At the DFT-PBEsol level, Ag2MnSi (Fm-3m) (remark: doubtful: the cell is unstable against strain in DFT) shows a C11 of 105.8 GPa, a C12 of 121.3 GPa and a C44 of 57.66 GPa. According to rev-vdW-DF2, MoW₃Se₈ (P-6m2) has a ρ_calc of 8.600 g/cm³, a mean NN distance of 2.544 angstrom, a unit cell dimension a of 3.302 angstrom, a c of 26.15 angstrom and a ⟨dNN⟩ (Se site, 3-fold coordination) of 2.544 angstrom. At the DFT-PBE level, Cd2Zn5STe6 (R3m) shows a V/N of 30.0 Å³ per atom. According to DFT-r2SCAN, Si (C2/m) (+3.6% uniaxial strain along [100]) has a total energy per atom referenced to zero strain of 10.71 meV per atom and a uniaxial normal stress (compression negative) of 4.604 GPa. At the MACE-MPA-0+D3(BJ) (machine-learned potential) level, In2PO5 (P-1) (-1% biaxial strain in the (001) plane) shows a V/N of 12.7 Å³ per atom. Experimentally, unstrained In2PO5 (P-1) has a volume of 12.28 Å³/atom (diffraction). At the DFT-PBEsol level, Ba2ZrSnO6 (Fm-3m) (+1.2% shear strain between [001] and [110]) shows a computed VBM–CBM gap of 4.15 eV. Experimentally, unstrained BaZr0.5Sn0.5O3 (alloy, Pm-3m) has a band gap of 4.2 eV (UV-vis diffuse reflectance at room temperature). At the PW91 level, MoWO6 (P4/mmm) (remark: doubtful: the gap is so narrow that the bands may be inverted) shows an electron effective mass of 0.22 m₀. According to DFT-r2SCAN, Ga₂In₃P₄As (R3m) has a mh* (harmonic average over directions) of 0.144 m₀. At the CHGNet 0.3.0+D3(BJ) (machine-learned potential) level, NbTaO₅ (Pm) (+1.5% [001] uniaxial strain) (remark: doubtful) shows a total energy per atom referenced to zero strain of 0.956 meV per atom and a uniaxial normal stress (compression negative) of 1.560 GPa. At the DFT-PBEsol level, NiPtIr₂Si₄ (Amm2) (biaxially strained by -1.2% in the (010) plane) shows a unit cell dimension a of 3.524 angstrom, a unit cell dimension b of 5.996 angstrom, a c of 9.883 angstrom, a ρ_calc of 11.94 g/cm³, a mean NN distance of 2.379 angstrom and a shortest Ir–X distance (X in the first shell) of 2.429 angstrom. According to DFT-PBE, Co₆WTa (P-6m2) (biaxially strained by +1.5% in the (11-20) plane) has a DOS near EF (about ±0.2 eV) of 0.981 states/eV per atom. At the DFT-PBEsol level, CoFeCa₂O₆ (Fm-3m) (in the unit cell of Sr₂FeCoO₆) shows a computed VBM–CBM gap of 0.00 eV. According to r²SCAN0, GaBAs2 (R3m) has a computed direct band gap of 1.702 eV. At the MACE-MPA-0 (machine-learned potential) level, Zn₂SeTe (R-3m) shows a G_VRH of 27.90 GPa, a Hill-averaged Young's modulus of 72.24 GPa, a C11 of 93.02 GPa, a C12 of 40.08 GPa, a C13 of 40.38 GPa and a C33 of 99.99 GPa. According to DFT-r2SCAN, NbRuIrCo (Pmmm) has a DOS near EF (about ±0.2 eV) of 0.733 states/eV per atom and a Fermi velocity averaged over the Fermi surface of 4.423 10⁵ m/s. According to DFT-PBE, Hf3ZrO8 (P-43m) has a V/N of 11.1 Å³ per atom. According to AM05, Sn₃ZrS₈ (R-3m) has a V/N of 23.5 Å³ per atom. According to PET-OMat-S (machine-learned potential), Ni₈PdFe₂Mn (P4mm) (+0.75% [001] uniaxial strain) has a V/N of 11.5 Å³ per atom. At the PET-OMat-S (machine-learned potential) level, Nb₄TaN₅ (Amm2) shows a formation energy of -1.16 eV/atom. At the DFT (LDA) level, β-ZrNCl (biaxially strained by -1.5% in the (0001) plane) shows an electron effective mass of 0.82 m₀. According to DFT-PBEsol, VW₃S₄Se₄ (P-6m2) has a computed VBM–CBM gap of 0.00 eV. At the PET-OMat-S+D3(BJ) (machine-learned potential) level, berndtite (SnS₂) (P-3m1) shows a V/N of 22.6 Å³ per atom. At the DFT-r2SCAN level, Zn₂MgCd₃O₆ (P31m) (uniaxially strained by +1% along [11-20], zero transverse strain) shows a lowest optical-branch frequency at the BZ center (negative for an imaginary mode) of 73.34 cm⁻¹. At the PET-MAD-S 1.6 (machine-learned potential) level, hexagonal Laves phase Al₂Hf ((0001) in-plane biaxial strain of +1.6%, no out-of-plane cell relaxation) shows a total energy per atom referenced to zero strain of 7.655 meV per atom and a half-trace of the in-plane stress tensor (compression negative) of 4.346 GPa.